{"formula": "cubic Ni4N", "sg": "P-43m, cubic", "case": "same cell size and shape as Mn4N", "xc": "LAK", "theoretical Eg [eV]": 0.0}
{"formula": "marcasite-type OsP2", "case": "[100] axis strained uniaxially by -2%", "xc": "GW (G0W0 from PBE)", "remark": "doubtful: the step to a band edge, which was taken from another method's bands, may not hold here", "theoretical Eg [eV]": 1.0, "observed": "unstrained OsP2 (Pnnm): band gap = 1.13 eV (powder, 298 K, diffuse reflectance)"}
{"formula": "trigonal AlSbO4", "sg": "P3121, trigonal", "case": "P = 1.5 GPa", "xc": "HSE06@PBE", "theoretical Eg [eV]": 4.4}
{"formula": "tetragonal Ni2YSi2", "sg": "I4/mmm, tetragonal", "case": "[100] axis strained uniaxially by +1.6%", "xc": "r2SCAN meta-GGA", "theoretical Eg [eV]": 0.0}
{"formula": "rhombohedral AlGaN2", "sg": "R-3m, rhombohedral", "case": "biaxially strained by +2% in the (0001) plane, cell otherwise fixed", "xc": "PBE0@PBE", "theoretical Eg [eV]": 3.9}
{"formula": "monoclinic SnGeSb4Te8", "sg": "Cm, monoclinic", "case": "[001] axis strained uniaxially by +1%", "xc": "PBEsol0", "remark": "doubtful: the step to a band edge, which was taken from another method's bands, may not hold here", "theoretical Eg [eV]": 1.2}
{"formula": "In3GaN4", "sg": "Pm", "xc": "HSEsol", "theoretical Eg [eV]": 1.0}
{"formula": "cubic PdGaMn6N2", "sg": "Fm-3m, cubic", "xc": "DFT-LDA", "theoretical Eg [eV]": 0.0}
{"formula": "Ge4S2SeTe", "sg": "Pm", "xc": "r2SCAN meta-GGA", "theoretical Eg [eV]": 0.7}
{"formula": "rhombohedral NbTaLi2O6", "sg": "R3, rhombohedral", "case": "+2% (0001) biaxial strain", "xc": "DFT (PBE)", "theoretical Eg [eV]": 3.5}
{"formula": "tetragonal Zr3HfO8", "sg": "P-4m2, tetragonal", "xc": "r2SCAN meta-GGA", "theoretical Eg [eV]": 4.7}
{"formula": "monoclinic Ti5C2N3", "sg": "C2/m, monoclinic", "xc": "r2SCAN meta-GGA", "theoretical Eg [eV]": 0.0}